{"compound": "Mn7Ge", "space_group": "Fm-3m", "method": "MS2", "density of states within about 0.2 eV of the Fermi energy [states/eV per atom]": 0.997, "spin polarisation of the electronic states near the Fermi level [%]": -53.20, "maximum site-projected spin moment [μ_B]": 3.708}
{"compound": "Zn6Te5S", "space_group": "I222, #23", "method": "DFT (r2SCAN)", "remark": "doubtful", "hole effective mass (harmonic mean over directions) [m0]": 0.403}
{"compound": "Ta2C", "space_group": "I4/mcm", "system": "on the lattice of Ta2B", "method": "hybrid DFT (HSE06)", "density of states within about 0.2 eV of the Fermi energy [states/eV per atom]": 0.391}
{"compound": "MgVO3", "space_group": "Cmcm", "system": "-1% biaxial strain in the (010) plane", "method": "DFT (r2SCAN)", "net spin moment [μB per atom]": 0.20}
{"compound": "MgGa2Te4", "space_group": "I422", "system": "at 6 GPa", "method": "DFT (PBEsol)", "density of states within about 0.2 eV of the Fermi energy [states/eV per atom]": 0.108}
{"compound": "Sc5NiAg4", "space_group": "P4/mmm", "method": "DFT (PBEsol)", "volume [Å³/atom]": 18.5}
{"compound": "AlRuLa2O6", "space_group": "R-3, #148", "method": "DFT (r2SCAN)", "net spin moment [μB per atom]": 0.10}
{"compound": "Zn8Mn3Hf", "space_group": "P3m1, #156", "method": "DFT (r2SCAN)", "a-axis length [Å]": 5.012, "unit cell dimension c [Å]": 8.159, "crystallographic density D_x [g/cm^3]": 8.104, "mean nearest-neighbor separation [Å]": 2.603}
{"compound": "BaLa2Hg4", "space_group": "Immm", "system": "on the lattice of BaSr2Hg4", "method": "DFT (r2SCAN)", "density of states within about 0.2 eV of the Fermi energy [states/eV per atom]": 1.145}
{"compound": "GaAl4NP4", "space_group": "Imm2, #44", "system": "+2% [001] uniaxial strain, lateral dimensions fixed", "method": "PET-OMat-S (machine-learned potential)", "strain energy [meV atom⁻¹]": 3.016, "uniaxial stress (tension positive) [GPa]": 2.566}
{"compound": "Fe8Ru", "space_group": "I4/mmm, #139", "method": "DFT (PBEsol)", "remark": "doubtful", "crystallographic density D_x [g/cm^3]": 9.561, "mean nearest-neighbor separation [Å]": 2.419, "a-axis length [Å]": 7.371, "unit cell dimension c [Å]": 3.502, "average of the 12 shortest interatomic distances from the Fe site [Å]": 2.461}
{"compound": "H6InGaN2F6", "space_group": "Cm", "system": "-1% biaxial strain in the (001) plane", "method": "DFT (PBEsol)", "volume [Å³/atom]": 9.8}
{"compound": "C6H8Cl2N2Pd", "space_group": "P2/c, #13", "system": "(010) biaxial strain, ε_∥ = +2%, ε_⊥ = 0", "method": "r²SCAN+rVV10", "conduction-band effective mass [m0]": 1.74}
{"compound": "RhPbF6", "space_group": "R-3m, #166", "method": "AM05", "density of states within about 0.2 eV of the Fermi energy [states/eV per atom]": 0.766}
{"compound": "rhombohedral lanthanum aluminate", "observed": "band gap = 5.6 eV (single crystal, optical measurement)", "method": "DFT (r2SCAN)", "theoretical lowest direct bandgap [eV]": 4.457}
{"compound": "Ga5In2As7", "space_group": "R3m, #160", "method": "DFT (PBEsol)", "theoretical E_gap [eV]": 0.00}
{"compound": "Sn2Pb4S3Se3", "space_group": "Cm, #8", "system": "(100) biaxial strain, ε_∥ = -1.5%, ε_⊥ = 0", "method": "DFT (PBEsol)", "strain energy [meV atom⁻¹]": 4.323, "mean biaxial stress (tension positive) [GPa]": -1.826}
{"compound": "Sn4SiS4Se6", "space_group": "P3m1", "method": "rev-vdW-DF2", "volume [Å³/atom]": 24.0}
{"compound": "WRe3P6Sb2", "space_group": "Cm", "method": "SevenNet-l3i5 (machine-learned potential)", "remark": "doubtful: it relaxed to a cell whose proportions differ from the given one's by over 8%", "shear modulus (VRH average) [GPa]": 44.82, "Hill Young's modulus E_H [GPa]": 122.0, "Voigt-Reuss-Hill Poisson ratio ν_VRH": 0.361, "polycrystalline longitudinal sound velocity [km s⁻¹]": 4.536, "v_t (polycrystal) [km s⁻¹]": 2.115, "Debye temperature derived from elastic moduli [K]": 280.3}
{"compound": "TaHf2NbSi4", "space_group": "Pmmm, #47", "method": "DFT (r2SCAN)", "E_f [eV/atom]": -0.34}
{"compound": "Zn2HgSSe2", "space_group": "Cmc21", "method": "MACE-MPA-0 (machine-learned potential)", "bulk modulus B_0 [GPa]": 54}
{"compound": "rock-salt strontium oxide", "system": "+3% (110) biaxial strain", "observed": "unstrained SrO (NaCl type, Fm-3m): smallest direct gap = 5.79 eV (single crystal, 2 K, direct gap at X point)", "method": "DD-r²SCANH", "theoretical lowest direct bandgap [eV]": 5.971}
{"compound": "ScMnNi4", "space_group": "F-43m", "method": "PBEsol+DMFT", "long-time d-shell moment in the paramagnet (maximum over sites) [μ_B]": 3.789, "largest instantaneous d-shell moment m_inst [μ_B]": 3.895}
{"compound": "2H-molybdenum ditelluride", "space_group": "P63/mmc, #194", "system": "(11-20) biaxial strain, ε_∥ = +1.5%, ε_⊥ = 0", "method": "r²SCAN+rVV10", "hole effective mass (harmonic mean over directions) [m0]": 1.349, "strain energy [meV atom⁻¹]": 3.308, "mean biaxial stress (tension positive) [GPa]": 1.321}
{"compound": "tetragonal scheelite bismuth vanadate", "space_group": "I41/a, #88", "system": "-3% [001] uniaxial strain, lateral dimensions fixed", "method": "hybrid DFT (HSE06)", "mean nearest-neighbor separation [Å]": 1.825, "minimum distance from O to its nearest neighbors [Å]": 1.706, "largest O–ligand distance in the first coordination shell [Å]": 1.706}
{"compound": "Ga2Nb2ZrHf", "space_group": "P4/nmm, #129", "method": "PET-MAD-S 1.6 (machine-learned potential)", "volume [Å³/atom]": 18.9}
{"compound": "PtVNb2", "space_group": "P42/mmc, #131", "system": "AFM, alternating (100) planes", "method": "DFT (PBEsol)", "crystallographic density D_x [g/cm^3]": 11.30, "mean nearest-neighbor separation [Å]": 2.570}
{"compound": "SnLa2N2Se2", "space_group": "I4/mmm, #139", "method": "DFT (PBEsol)", "remark": "doubtful", "hole effective mass (harmonic mean over directions) [m0]": 0.194}
{"compound": "Cu3AgPt2", "space_group": "P4/mmm, #123", "method": "PET-OMat-S (machine-learned potential)", "lowest Γ-point phonon frequency excluding acoustic modes (imaginary reported as negative) [cm⁻¹]": 62.29}
{"compound": "Na2IrF6", "space_group": "P-31m", "system": "at 5 GPa", "method": "HISS", "theoretical E_gap [eV]": 3.23}
{"compound": "Fe2MnSiGe", "space_group": "Pm, #6", "method": "DFT (r2SCAN)", "crystallographic density D_x [g/cm^3]": 6.675, "mean nearest-neighbor separation [Å]": 2.410, "a-axis length [Å]": 6.583, "lattice parameter b [Å]": 3.950, "unit cell dimension c [Å]": 10.23, "lattice angle β of the conventional cell [degrees]": 90.09}
{"compound": "AgPdV2", "space_group": "P4/mmm, #123", "method": "DFT (PBEsol)", "lowest Γ-point phonon frequency excluding acoustic modes (imaginary reported as negative) [cm⁻¹]": 82.96}